DFT results

1. tetragonal LaTaO4 (P-4m2): DFT (PBEsol) (remark: without LO-TO splitting) top zone-centre optical mode 649 1/cm; vs measured: LaTaO4 (P21/c): highest zone-centre phonon 832 cm⁻¹ (polycrystal, 97.5% dense, infrared reflectivity fit)